- CdSnSiO$_{5}$ (space group C2/c, #15): MACE-MPA-0 (machine-learned potential) atomic volume 12.7 A^3/atom
- SrCu$_{2}$Te$_{2}$ (space group I4/mmm, #139): HSE12s+SOC atomic volume 25.0 A^3/atom
- S (space group P4$_{2}$/mnm, #136): PBEsol+D3(BJ) (remark: doubtful: it relaxed to a cell whose proportions differ from the given one's by over 8%) atomic volume 18.7 A^3/atom [experiment: S (Fddd): volume = 26.15 Å³/atom (293 K, diffraction)]
- Co$_{2}$LiSn (space group Fm-3m, #225): r2SCAN atomic volume 12.7 A^3/atom